C5H6N4 (P-1): theory against experiment

Volume: calculated: r²SCAN+rVV10 8.94 Å³/atom | experiment: 9.72 Å³/atom (295 K, diffraction)